First-principles data

r2SCAN run on beta-Li2BeSiO4 finished: self-trapped hole level depth = 2.38 eV, self-trapping energy for holes = 0.83 eV
PBE run on rock-salt ScAs (Fm-3m) finished: atomic volume = 20.6 Å³ per atom; vs measured: volume 20.39 Å³/atom (diffraction)